When GaB5N4As2 (space group P3m1) (at 2 GPa) is calculated with GFN1-xTB (tight binding), the DOS within ~0.4 eV of EF is 0.098 states/eV per atom.
When rhombohedral In6WO12 (space group R-3, rhombohedral) (biaxially strained by +3% in the (0001) plane) is calculated with DFT (PBEsol), the directionally averaged hole effective mass (harmonic mean) is 4.889 m_e and the ⟨σ∥⟩ (tension positive) is 6.615 GPa.
We ran MACE-MPA-0 (machine-learned potential) on cubic Ni7Pd (space group Fm-3m, cubic) and found that its enthalpy of formation is 0.04 eV per atom.
We ran vdW-DF-cx on tetragonal LaFeSi (space group P4/nmm, tetragonal) (-4.5% uniaxial deformation along [001]) and found that its DOS within ~0.2 eV of EF is 0.873 states/eV per atom, its energy relative to the unstrained structure is 10.56 meV/atom and its uniaxial stress (tension positive) is -4.161 GPa.
When tetragonal Zn2AsH (space group P4/mmm, tetragonal) is calculated with PET-OMAD-S (machine-learned potential), the mean atomic volume is 13.8 Å3/atom.
When rhombohedral Nb5CN4 (space group R-3m, rhombohedral) (external pressure of 10 GPa) is calculated with DFT (r2SCAN), the volume strain εV is -2.969 %.
When cubic potassium fluoride (space group Fm-3m, cubic) (external pressure of 2.5 GPa) is calculated with DFT (PBEsol), the calculated min. direct gap is 6.491 eV. When KF (NaCl structure, Fm-3m) at ambient pressure is measured, the band gap is 11.0 eV (approximate value).
We ran PET-MAD-S 1.6+D3(BJ) (machine-learned potential) on rhombohedral Hf8O13 (space group R-3, rhombohedral) (biaxially strained by +0.8% in the (10-10) plane) and found that its energy relative to the unstrained structure is 1.245 meV/atom and its ⟨σ∥⟩ (tension positive) is 1.759 GPa.
When LaIrGe3 (space group I4mm) (at 6 GPa) is calculated with DFT (r2SCAN), the mean atomic volume is 19.1 Å3/atom.
When monoclinic Li3Cr3SiO8 (space group P2, monoclinic) is calculated with PBE+U, the mean atomic volume is 9.5 Å3/atom.
When a sheet of Ga2Se2Te (on the lattice of Sb2Se2Te) is calculated with DFT (PBEsol), the average nearest-neighbor distance is 2.702 Å, the distance between the outermost atomic planes is 5.831 Å and the average distance from the Ga site to its 6 nearest neighbors is 2.777 Å.
We ran PET-OMAD-S (machine-learned potential) on rhombohedral ordered Ga0.5Al0.5 (space group R-3m, rhombohedral) (biaxially strained by -1% in the (0001) plane) and found that its mean atomic volume is 16.5 Å3/atom.
When hexagonal tungsten disulfide (space group P6_3/mmc, hexagonal) is calculated with PBE+D3(BJ) (remark: without LO-TO splitting), the maximum zone-center phonon frequency (no LO-TO splitting) is 438 1/cm. In the lab, it shows a highest zone-centre phonon of 438.3 cm⁻¹ (powder, 300 K, infrared reflectance).
When WC-type niobium nitride is calculated with DFT (PBEsol), the enthalpy of formation is -1.36 eV per atom. In experiments on NbN (hexagonal), the formation enthalpy is -55.9 kcal/mol (298 K).
We ran rev-vdW-DF2 on monoclinic cobalt chloride (space group C2/m, monoclinic) (remark: not the ground state) and found that its enthalpy of formation is -0.67 eV per atom. Measurements on CoCl2 (CdCl2 type, R-3m) find a formation enthalpy of -325.5 kJ/mol.
When ZrTiN2 (space group P4/mmm) (-0.5% uniaxial strain along [001]) is calculated with PET-OMat-S (machine-learned potential), the mean atomic volume is 11.0 Å3/atom.
When rhombohedral nickel monoaluminide (space group R-3m, rhombohedral) (initial symmetry C2/m) is calculated with DFT (r2SCAN), the DOS within ~0.2 eV of EF is 0.378 states/eV per atom, the average Fermi velocity is 6.577 10⁵ m/s and the ΔE relative to the CuPt-type structure is 1.21 meV/atom.
We ran DFT (PBEsol) on orthorhombic barium metaplumbate (space group Imma, orthorhombic) (remark: doubtful: the gap is so narrow that the bands may be inverted) and found that its directionally averaged hole effective mass (harmonic mean) is 1.619 m_e.
We ran PBE0@PBE on an isolated sheet of ordered In0.5Ga0.5Se (remark: doubtful) and found that its ionisation energy is 6.87 eV.
When tetragonal PtHg2 (space group P4/mmm, tetragonal) (-3% uniaxial deformation along [110]) is calculated with PET-MAD-S 1.6 (machine-learned potential), the lowest ω_opt(Γ) (< 0 if imaginary) is 52.59 1/cm.
We ran DFT (LDA) on trigonal Ge2As2Te5 (space group P-3m1, trigonal) (+2% uniaxial deformation along [11-20]) and found that its energy relative to the unstrained structure is 2.408 meV/atom and its uniaxial stress (tension positive) is 1.570 GPa.
When orthorhombic NaLi2VO4 (space group Pmn2_1, orthorhombic) is calculated with PBE+U, the cell parameter a is 7.000 Å, the cell length b is 5.415 Å and the unit cell dimension c is 5.145 Å.
When CuAl2-type CrSb2 (space group I4/mcm) (no spin) is calculated with DFT (PBE) (remark: doubtful), the total energy with respect to the ferromagnetically initialized calculation is 264.3 meV per Cr atom.
When CrTiN2 (space group P4/mmm) (+2.4% uniaxial strain along [001]) is calculated with DFT (PBEsol), the DOS within ~0.2 eV of EF is 0.407 states/eV per atom, the average Fermi velocity is 4.912 10⁵ m/s, the spin polarization ratio near the Fermi energy is 4.30 %, the maximum local spin moment is 2.332 μB, the energy relative to the unstrained structure is 8.660 meV/atom and the uniaxial stress (tension positive) is 12.54 GPa.
When L10 NiPt (space group P4/mmm) is calculated with DFT (LDA), the average nearest-neighbor distance is 2.576 Å, the cell parameter a is 2.673 Å, the unit cell dimension c is 3.500 Å and the minimum nearest-neighbour distance for Pt is 2.576 Å.
We ran hybrid DFT (HSE06) on an isolated sheet of ordered Hf0.5Ti0.5Se5 (remark: doubtful: the step to a band edge, which was taken from another method's bands, may not hold here) and found that its calculated energy band gap is 0.00 eV.
We ran MACE-MPA-0 (machine-learned potential) on gamma-molybdenum monocarbide (space group P-6m2, hexagonal) and found that its mean atomic volume is 10.3 Å3/atom.
We ran DFT (LDA) on CuAu-ordered InGaSb2 (space group P-4m2) and found that its VRH shear modulus G is 25.20 GPa, its Young's modulus (Voigt–Reuss–Hill average) is 64.99 GPa, its C11 is 87.04 GPa, its C12 is 27.46 GPa, its C13 is 39.76 GPa and its C33 is 75.10 GPa.
We ran PET-MAD-S 1.6+D3(BJ) (machine-learned potential) on 1T-SnSSe (+1.5% biaxial (0001) strain at constant perpendicular cell length) (remark: without LO-TO splitting) and found that its maximum zone-center phonon frequency (no LO-TO splitting) is 313 1/cm.
When hexagonal InGaSSe (space group P-6m2, hexagonal) (biaxially strained by +2% in the (0001) plane) is calculated with HSE06@PBE, the calculated energy band gap is 0.87 eV.
When orthorhombic Pb2SbTaO6 (space group Amm2, orthorhombic) is calculated with DFT (PBEsol), the enthalpy of formation is -1.74 eV per atom.
We ran PET-OMat-S (machine-learned potential) on trigonal In3GaAl2N6 (space group P3m1, trigonal) and found that its VRH shear modulus G is 71.98 GPa, its Young's modulus (Voigt–Reuss–Hill average) is 185.2 GPa, its C11 is 242.7 GPa, its C12 is 93.25 GPa, its C13 is 85.82 GPa and its C33 is 285.8 GPa.